| Compound | Space group | measured | Functional | Mean atomic volume [Å³ per atom] |
|---|---|---|---|---|
| rock-salt NbC | Fm-3m | volume 11.16 Å³/atom (diffraction) | PBE | 11 |